SnGe11 in P31m, Si substituting for Ge (site 3 of 5), 1 in 66; DFT-HSE06; computed widest DOS gap near the Fermi level EF 0.380 eV; computed HOMO-LUMO energy gap ΔEHL 0.380 eV
tetragonal Hg3S7Zn4 in I-4m2, #119, neutral vacancy on the Hg sublattice (site 1 of 2), 28-atom cell; DFT-PBEsol; computed widest DOS gap near the Fermi level EF 0.849 eV; computed HOMO-LUMO energy gap ΔEHL 0.000 eV
tetragonal CdP4Si2Zn in I-4, #82, Sb dopant on a Zn site, 1 in 5; DFT-HSE06; computed widest DOS gap near the Fermi level EF 0.744 eV; computed HOMO-LUMO energy gap ΔEHL 0.000 eV
monoclinic Mg2S7SeZn6 in Pm, #6, P dopant on a S site (site 1 of 7), 1 in 14; DSH (remark: doubtful); computed widest DOS gap near the Fermi level EF 1.748 eV; net spin magnetization integrated over the cell 1 μB; largest atomic spin magnetic moment 0.399 μB
Sn2Si5Ge7 in I-4m2; DFT-HSE06; computed widest DOS gap near the Fermi level EF 0.677 eV; computed HOMO-LUMO energy gap ΔEHL 0.677 eV
Mg2Hg2ZnS5 in Cm; DFT-r2SCAN; computed widest DOS gap near the Fermi level EF 1.543 eV; computed HOMO-LUMO energy gap ΔEHL 1.543 eV
trigonal AsFrO6Te in P312, #149, neutral vacancy on the O sublattice, 27-atom cell; DD-r²SCANH; computed widest DOS gap near the Fermi level EF 5.315 eV; computed HOMO-LUMO energy gap ΔEHL 5.315 eV
Ca2LaTaO6 in R-3, Zr substituting for Ta, 1 in 7; r²SCAN+D3(BJ)-ATM; computed widest DOS gap near the Fermi level EF 4.309 eV; computed HOMO-LUMO energy gap ΔEHL 0.000 eV
triclinic Ca5Ge3O11 in P-1, #2, Bi dopant on a Ge site (site 3 of 3), 1 in 6; DFT-HSE06; computed widest DOS gap near the Fermi level EF 2.084 eV; computed HOMO-LUMO energy gap ΔEHL 1.874 eV; net spin magnetization integrated over the cell 1 μB; largest atomic spin magnetic moment 0.348 μB
orthorhombic O12Pb3SrTi4 in Amm2, #38, In dopant on a Pb site (site 1 of 3), 1 in 6; AM05; computed widest DOS gap near the Fermi level EF 1.049 eV; computed HOMO-LUMO energy gap ΔEHL 0.160 eV
monoclinic Cd3MgS3Se in Pm, #6, P dopant on a S site (site 3 of 3), 1 in 12; DFT-HSE06; computed widest DOS gap near the Fermi level EF 1.991 eV; computed HOMO-LUMO energy gap ΔEHL 0.000 eV
reidite (O4SiZr) in I41/a, #88; DFT (LDA); computed widest DOS gap near the Fermi level EF 4.131 eV; computed HOMO-LUMO energy gap ΔEHL 4.131 eV [lab value: O4SiZr (phase not stated): band gap 6.5 eV]
trigonal PtS6Zr2 in P-3m1, #164; PBEsol0; computed widest DOS gap near the Fermi level EF 1.792 eV; computed HOMO-LUMO energy gap ΔEHL 1.792 eV
SiO2 in P6322, Br substituting for O (site 1 of 2), 1 in 24; DFT-PBEsol; computed widest DOS gap near the Fermi level EF 3.302 eV; computed HOMO-LUMO energy gap ΔEHL 0.650 eV [lab value: undoped SiO2 (phase not stated): band gap 9.0 eV (indirect)]
rhombohedral AsS3Tl3 in R3m, #160, P dopant on an As site, under +1.6% of biaxial strain in the (0001) plane, 1 in 4; PBE0@PBE; computed widest DOS gap near the Fermi level EF 1.988 eV; computed HOMO-LUMO energy gap ΔEHL 1.988 eV
monoclinic O8TiV3 in Pm, #6, neutral vacancy on the vanadium sublattice (site 1 of 3), 24-atom cell; DFT-HSE06; computed widest DOS gap near the Fermi level EF 1.670 eV; computed HOMO-LUMO energy gap ΔEHL 1.525 eV; net spin magnetization integrated over the cell 1 μB; largest atomic spin magnetic moment 0.469 μB
Pb5SnS5Te in P3m1, neutral Li interstitial, 36-atom cell; DFT-HSE06; computed widest DOS gap near the Fermi level EF 0.444 eV; computed HOMO-LUMO energy gap ΔEHL 0.000 eV
monoclinic CuNaPRb in P21/m, #11, neutral Cu on the Na site, 32-atom cell; DD-r²SCANH; computed widest DOS gap near the Fermi level EF 1.707 eV; computed HOMO-LUMO energy gap ΔEHL 1.707 eV
monoclinic Cd3Se4Te4Zn5 in Cm, #8; HSE12; computed widest DOS gap near the Fermi level EF 1.204 eV; computed HOMO-LUMO energy gap ΔEHL 1.204 eV
monoclinic Cd2MgS2Se in Cm, #8, neutral vacancy on the S sublattice (site 1 of 4), 36-atom cell; DFT-HSE06; computed widest DOS gap near the Fermi level EF 2.428 eV; computed HOMO-LUMO energy gap ΔEHL 2.428 eV
CdTiO3 in Pmc21, Ga substituting for Cd (site 1 of 2), 1 in 8; DFT-HSE06; computed widest DOS gap near the Fermi level EF 3.522 eV; computed HOMO-LUMO energy gap ΔEHL 0.000 eV [lab value: undoped CdTiO3 (Pnma): band gap 2.8 eV (powder, diffuse reflectance)]
orthorhombic As3Ga5In3P5 in Pmm2, #25, neutral As on the In site (next to 4 P), 32-atom cell; DD-r²SCANH; computed widest DOS gap near the Fermi level EF 0.757 eV; computed HOMO-LUMO energy gap ΔEHL 0.757 eV
monoclinic INaO6Pb2 in P21/c, #14, N dopant on an O site (site 3 of 3), 1 in 24; DFT-HSE06; computed widest DOS gap near the Fermi level EF 2.148 eV; computed HOMO-LUMO energy gap ΔEHL 2.148 eV; net spin magnetization integrated over the cell 1 μB; largest atomic spin magnetic moment 0.697 μB
monoclinic Cd2SnTe5Zn2 in Cm, #8; DFT-PBEsol; computed widest DOS gap near the Fermi level EF 0.821 eV; computed HOMO-LUMO energy gap ΔEHL 0.821 eV
trigonal GaN2Sc in P3m1, #156; DFT-PBEsol; computed widest DOS gap near the Fermi level EF 2.152 eV; computed HOMO-LUMO energy gap ΔEHL 2.152 eV
tetragonal O6Ta2Zn in P42/mnm, #136, Ru dopant on a Zn site, 1 in 4; DFT-HSE06; computed widest DOS gap near the Fermi level EF 2.098 eV; computed HOMO-LUMO energy gap ΔEHL 2.098 eV [lab value: undoped O6Ta2Zn (Pbcn): band gap 4.36 eV]
rhombohedral MgSeTeZn in R3m, #160, P dopant on a Se site, 1 in 16; DFT-HSE06; computed widest DOS gap near the Fermi level EF 2.442 eV; computed HOMO-LUMO energy gap ΔEHL 0.000 eV
monoclinic Al4BaSe7 in Pc, #7, neutral Se self-interstitial, 24-atom cell; DFT-r2SCAN; computed widest DOS gap near the Fermi level EF 2.090 eV; computed HOMO-LUMO energy gap ΔEHL 2.090 eV
Pb8Se5Te3 in C2/m, S substituting for Te (site 1 of 2), 1 in 9; DFT-HSE06; computed widest DOS gap near the Fermi level EF 0.935 eV; computed HOMO-LUMO energy gap ΔEHL 0.935 eV
AgAlS2 in R-3m, Cu substituting for Ag, 14.3% Cu; r²SCAN+rVV10; computed widest DOS gap near the Fermi level EF 2.011 eV; computed HOMO-LUMO energy gap ΔEHL 2.011 eV [lab value: undoped AgAlS2 (chalcopyrite, I-42d): band gap 3.13 eV]
monoclinic NbO6SnTa in Cm, #8; DFT-HSE06; computed widest DOS gap near the Fermi level EF 3.325 eV; computed HOMO-LUMO energy gap ΔEHL 3.325 eV
monoclinic HgS4Zn3 in Pm, #6, neutral S on the Hg site (site 2 of 2), 32-atom cell; vdW-DF-cx; computed widest DOS gap near the Fermi level EF 0.389 eV; computed HOMO-LUMO energy gap ΔEHL 0.389 eV